Computed values

With HSE06@PBE, we obtain for a neutral Rb-on-Cs antisite defect in ordered Cs<sub>0.5</sub>Rb<sub>0.5</sub>H in P4/mmm (32-atom cell) a calculated largest gap near E<sub>F</sub> of 3.234 eV and a calculated E<sub>gap</sub> (HOMO-LUMO) of 3.234 eV.
Experiment gives SiO2 (P42/mnm) an optical gap of 8.75 eV (single crystal, 290 K, optical absorption threshold). With LDA, we obtain for stishovite (SiO2) in P42/mnm a calculated largest gap near E<sub>F</sub> of 5.675 eV and a calculated E<sub>gap</sub> (HOMO-LUMO) of 5.675 eV.
With HSE06+D3(BJ), we obtain for Ga4Se3S in C2/m a calculated largest gap near E<sub>F</sub> of 2.001 eV and a calculated E<sub>gap</sub> (HOMO-LUMO) of 2.001 eV.
When undoped MgCu2SiS4 (orthorhombic, Pmn21) is measured, the band gap is 3.2 eV. With DD-RSH-CAM, we obtain for a Ga dopant on a Cu site in wurtz-stannite MgCu<sub>2</sub>SiS<sub>4</sub> (25% Ga) a calculated largest gap near E<sub>F</sub> of 2.733 eV and a calculated E<sub>gap</sub> (HOMO-LUMO) of 2.733 eV.
Calculations on As substituting for O in Sr2CoNbO6 in Fm-3m (1 in 24) with HSE06 (remark: doubtful) yield a calculated largest gap near E<sub>F</sub> of 0.742 eV.
With DD-PBE0, we obtain for a Pd dopant on a Ta site in double perovskite strontium aluminum tantalate in Fm-3m (1 in 4) a calculated largest gap near E<sub>F</sub> of 3.091 eV, a calculated E<sub>gap</sub> (HOMO-LUMO) of 0.000 eV, a net magnetic moment of the simulation cell (spin only) of 1 Bohr magnetons and a largest atomic spin magnetic moment of 0.087 Bohr magnetons.
With SCAN+rVV10, we obtain for BaTiF<sub>5</sub> in C2/c a calculated largest gap near E<sub>F</sub> of 4.873 eV and a calculated E<sub>gap</sub> (HOMO-LUMO) of 0.985 eV.
With HSE06, we obtain for N substituting for O (2-fold site) in CsFeS2O8 in P-3 (4.17% N) (remark: not the ground state) a calculated largest gap near E<sub>F</sub> of 2.607 eV, a calculated E<sub>gap</sub> (HOMO-LUMO) of 2.607 eV, a net magnetic moment of the simulation cell (spin only) of 14 Bohr magnetons and a largest atomic spin magnetic moment of 4.297 Bohr magnetons.
Calculations on BaScAsO<sub>5</sub> in C2/c with vdW-DF2 yield a calculated largest gap near E<sub>F</sub> of 3.009 eV and a calculated E<sub>gap</sub> (HOMO-LUMO) of 3.009 eV.
In the lab, undoped SiSe2 (phase not stated) shows a band gap of 2.4 eV. Calculations on an Ag dopant on a Si site (site 1 of 2) in SiSe<sub>2</sub> (silicon(IV) selenide) in P2<sub>1</sub>/c (6.25% Ag) with r2SCAN+D3(BJ) yield a calculated largest gap near E<sub>F</sub> of 1.189 eV and a calculated E<sub>gap</sub> (HOMO-LUMO) of 0.205 eV.
With HSE12s, we obtain for a Cl dopant on an O site (site 2 of 2) in NaFeO<sub>2</sub> (sodium ferrite) in Pc (1 in 16) a calculated largest gap near E<sub>F</sub> of 2.891 eV, a calculated E<sub>gap</sub> (HOMO-LUMO) of 2.891 eV, a net magnetic moment of the simulation cell (spin only) of 1 Bohr magnetons and a largest atomic spin magnetic moment of 4.047 Bohr magnetons.
Calculations on BaHSI in P6<sub>3</sub>mc with LDA yield a calculated largest gap near E<sub>F</sub> of 3.627 eV and a calculated E<sub>gap</sub> (HOMO-LUMO) of 3.627 eV.